DFT results

HSE06+D3 gives wurtzite InSb (space group P63mc) (remark: without LO-TO splitting) a highest-frequency Γ mode without LO–TO splitting of 189 cm^-1. Measurements on InSb (F-43m) find a highest zone-centre phonon of 184.8 cm⁻¹.
r²SCAN+rVV10 predicts that Ba1 F6 Mg2 (space group P4/mmm) has a total magnetic moment per atom of 0.00 Bohr magnetons per atom.
r²SCAN+rVV10 predicts that As2 Cl8 O3 Te2 (space group I41/amd) has a formation energy from the elements of -0.94 eV atom⁻¹.
r²SCAN gives Ge2 Ru2 Yb1 (space group I4/mmm) a mean atomic volume of 17.7 Å³ per atom.
r²SCAN, of the electrons alone, at long wavelengths gives Be1 Br5 Li1 Pd1 (space group Cm) an optical anisotropy Δn of 0.443 and a refraction index of 2.031.
PBEsol, harmonic predicts that Ti2SiC MAX phase (element: Si) has a PBEsol frequency of the lowest zone-center optical mode (imaginary given as negative) of 122 cm^-1, a highest zone-centre vibrational frequency in PBEsol neglecting LO–TO splitting of 650 cm^-1, a min ω_ph(q) over cell-doubling q (PBEsol, < 0 if imaginary) of 75 cm^-1, a most negative phonon frequency (PBEsol, 0 if no imaginary modes) of 0 cm^-1, a maximum phonon frequency (PBEsol) of 692 cm^-1 and a PBEsol mean phonon frequency ⟨ω⟩ of 363 cm^-1.
r²SCAN gives NiAs-type BeTe (space group P63/mmc) a B_0 of 69 GPa. Measurements on BeTe (zinc blende (B3), F-43m) find a bulk modulus of 66.8 GPa (powder, 300 K).
PBEsol, at 300 K with vibrations predicts that Ba1 Sn2 (space group P-3m1) has a vibrationally corrected PBEsol equilibrium volume at 300 K of 34.83 Å³ per atom. Experimentally, Ba1 Sn2 (P-3m1) has a volume of 34.65 Å³/atom (293 K, diffraction).
r²SCAN gives Bi1 F8 Li1 Pb1 (space group I-4) a mean atomic volume of 13.4 Å³ per atom.
DD-RSH-CAM with spin-orbit coupling predicts that C1 N2 Zn1 (space group I-4m2) has a theoretical band-gap energy of 5.67 eV. Experimentally, C1 N2 Zn1 (I-42d) has a band gap of 4.32 eV (indirect gap).
r²SCAN+rVV10 with independent particles and HSE06's gap, at long wavelengths gives Br6 In1 Rb1 Zr1 (space group R3) a static birefringence Δn (IPA) of 0.039 and a zero-frequency IPA refractive index n(0) of 2.07.
a learned potential, quasi-harmonic to first order, on a structure that the potential relaxed and DFT didn't predicts that La3 Pd3 Sb4 (space group I-43d) has a MLIP-predicted c-axis CTE at 300 K of 12.7 ×10⁻⁶ K⁻¹.
r²SCAN gives B2 Pt3 (space group R-3c) (NM calculation) a mean atomic volume of 12.3 Å³ per atom.
GGA-PBE gives Cu2 In1 Y2 (space group P4/mbm) a mean atomic volume of 21.4 Å³ per atom.
HSE gives monoclinic Ag2Mo2O7 (space group P21/c) a theoretical smallest direct band-gap energy E_g,dir of 3.23 eV. Experiment gives Ag2Mo2O7 (P-1) a smallest direct gap of 2.71 eV (diffuse reflectance).
r²SCAN gives Pr4O4TeSe (space group P4/mmm) (remark: 4f levels left out) a theoretical smallest direct band-gap energy E_g,dir of 2.33 eV.
HSE gives NaTmTi2O6 (space group Pmn21) (remark: 4f levels left out) a theoretical smallest direct band-gap energy E_g,dir of 4.17 eV.
r²SCAN+rVV10 gives Bi1 F6 Si1 (space group R32) a max ν_NQR(²⁰⁹Bi) of 409.1 MHz.
r²SCAN+rVV10 gives Br1 O2 Pa1 (space group Cmcm) a total magnetic moment per atom of 0.00 Bohr magnetons per atom.
r²SCAN predicts that Nb3CAs (space group Cmcm) has a ρ of 8.18 g/cm^3, an energy of cohesion of 6.63 eV atom⁻¹ and a density of states at the Fermi level of 0.444 per eV per atom.
GGA-PBEsol predicts that Hg2 Li1 Na1 (space group Cmcm) has a bulk resistivity at room temperature of 22.3 μΩ-cm.
vdW-DF-cx predicts that Cl1 Nb1 S1 (space group P-3m1) has a mean atomic volume of 19.2 Å³ per atom.
r²SCAN gives Hf1 O3 Pb1 (space group R3m) a theoretical band-gap energy of 3.51 eV. In the lab, Hf1 O3 Pb1 (perovskite, Pbam) shows a band gap of 3.4 eV (optical measurement).
r²SCAN predicts that Ba1 O3 Pb1 Sn1 (space group P21/m) has an average electron effective mass of 0.41 m₀.
r²SCAN gives C1 Ca1 O3 (space group Ama2) an ε_∞ of 2.64, a lowest zone-centre optical mode frequency of 97 cm^-1, an ω_max(Γ) with LO–TO splitting of 1563 cm^-1 and an average frequency of the IR-active modes of 191 cm^-1. In the lab, C1 Ca1 O3 (calcite, R-3c) shows an electronic permittivity of 2.182 (along c, extrapolated from visible refractive index, refractive index dispersion).
r²SCAN, harmonic gives Co1 Ge1 Ta1 (space group F-43m) (element: Ge) a r2SCAN wavenumber of the lowest Γ-point optical phonon (negative when imaginary) of 211 cm^-1, a maximum Γ-point phonon frequency ω_max (r²SCAN, no non-analytic term correction) of 284 cm^-1, a lowest cell-doubling phonon frequency (r2SCAN, negative if imaginary) of 120 cm^-1, a softest unstable phonon frequency calculated with the r2SCAN functional (negative, or 0 if there is none) of 0 cm^-1, a maximum phonon energy ħω_max (r²SCAN) of 346 cm^-1 and an average phonon frequency (r2SCAN) of 209 cm^-1.
HSE06+D3 gives Na9H4F5 (space group Pmmn) a theoretical smallest direct band-gap energy E_g,dir of 5.65 eV, a ρ of 2.34 g/cm^3 and an energy relative to competing phases of 4 meV per atom.
r²SCAN, for the best-conducting or the mean polarisation predicts that Ca2 Ga2 Zn1 (space group Cmcm) has an energy of the lowest-lying plasmon mode for the most conducting or the mean polarization of 12.48 eV.
r²SCAN gives Al1 H1 O2 Sr1 (space group Ima2) an energy relative to competing phases of 50 meV per atom.
r²SCAN+rVV10 gives Cs3 Cu3 Sb2 (space group R-3m) a ρ of 5.12 g/cm^3, an energy relative to competing phases of 109 meV per atom and an energy of cohesion of 2.82 eV atom⁻¹.
GGA-PBEsol predicts that anti-Th3P4-type La4Sb3 has a mean atomic volume of 31.3 Å³ per atom. Experimentally, it has a volume of 32.08 Å³/atom (diffraction).
r²SCAN+U predicts that F4 Mn1 (space group Pna21) (temperature: 300) (remark: without scattering by spins) has a lattice thermal conductivity along the most conductive direction at 300 K (BTE, r2SCAN+U) of 0.50 W m-1 K-1, a directionally averaged isotopically pure lattice thermal conductivity κ_lat at 300 K from the Boltzmann transport equation with r²SCAN+U of 0.45 W m-1 K-1, a r2SCAN+U phonon thermal conductivity in the a direction at 300 K from Boltzmann transport theory of 0.47 W m-1 K-1, a lattice thermal conductivity along the b axis at 300 K (BTE, r2SCAN+U) of 0.37 W m-1 K-1 and a r²SCAN+U Boltzmann transport lattice thermal conductivity κ_lat along [001] at 300 K of 0.50 W m-1 K-1.